Simulation summary

crystal, space group, system, theory, remark, calculated band gap [eV], measured
Ca2LaYGa4Si4, C2/m, -, r2SCAN+SOC, -, 0.00, -
MnFe2PdCo2, P4mm, -, PBEsol, doubtful: it relaxed to a cell whose proportions differ from the given one's by over 8%, 0.00, -
BaReF6, R-3, -, DD-RSH-CAM, -, 8.86, -
Ti4CdC2As, P-6m2, on the lattice of Hf4CdC2As, PBEsol, -, 0.00, -
BaAu2GeS2Se2, P21212, -, PBEsol, -, 0.47, -
Mn3Au11, C2/m, -, LDA, -, 0.00, -
Cu2In2SSe3, P1, -, AM05, -, 0.00, "CuInSe1.5S0.5 (alloy, I-42d): band gap = 1.1 eV (film, 295 K, optical transmission)"
Cs4CdZnGe2, C2/m, same cell size and shape as Cs4CdZnPb2, HSE06, -, 0.42, -
TlPtSbO6, P312, -, HSE06, -, 1.66, -
H6SeSBr2, R3m, -1% isotropic strain within the (0001) plane, r2SCAN, -, 4.83, -
CH7B3O, P-1, -, DD-r2SCANH, -, 7.91, -
Ba6NiAu, P-31c, "+0.75% shear, axes [1-100] and [0001]", PBEsol, -, 0.00, -
La4Zn4InSn3, Pm, -, PBEsol, -, 0.00, -
MgTa5O12, C2, -, HSE06, "doubtful: a missing or small moment may come from starting with too little spin, or none", 0.00, -
6R-TaSe2, R3m, uniaxially strained by -0.5% along [11-20], rev-vdW-DF2, -, 0.00, "unstrained TaSe2 (2H, P63/mmc): band gap = 0 eV (a metal, no gap)"
Ni4SnSb, P4mm, "+4.5% shear, axes [001] and [110]", r2SCAN+rVV10, -, 0.00, -
CuBS2, P21, -0.75% uniaxial strain along [001], HSE06, -, 2.18, "unstrained CuBS2 (I-42d): band gap = 3.61 eV (powder, UV-Vis diffuse reflectance)"
GaInCr2O8, P-3m1, -, DSH, -, 2.63, -
MgMoN2, P6_3/mmc, "+1% strain along the [11-20] axis, no transverse cell relaxation", GLLB-SC, -, 1.02, -
InGaAl2N4, C2/m, -, WC, -, 2.07, -
AgNi2SbTe4, I-42m, -, HSE06, doubtful: it relaxed to a cell whose proportions differ from the given one's by over 8%, 0.00, -
K2RbAsF6, Fm-3m, -, evGW@r2SCAN, -, 6.92, -
ScHI2, R3m, "+1.5% shear, axes [1-100] and [0001]", r2SCAN+D3(BJ), -, 2.26, -
Sn2MnTe4, C2/m, uud state, HSE06, -, 0.00, -
ZrO2, Pnma, same cell size and shape as TiO2, HSE06, -, 6.21, unstrained ZrO2 (phase not stated): band gap = 5.8 eV
La2Lu2SiGeO, Cmmm, -, HISS, -, 0.00, -
CTe2, Pbcn, at 0.5 GPa, evGW0@r2SCAN, -, 1.70, -
C13H6Se12, P-1, -, PBEsol+D3(BJ), -, 0.28, -
Fe2Rh3Pt2Ni, Pmm2, -, LDA, -, 0.00, -
Nb2Re2S7Te, Pm, "+1.5% strain along the [010] axis, no transverse cell relaxation", HSE06+D3, -, 0.95, -
In2F3, C2/m, -, AM05, -, 1.19, -
MnZn, P4/mmm, magnetic configuration: parallel, r2SCAN, -, 0.00, -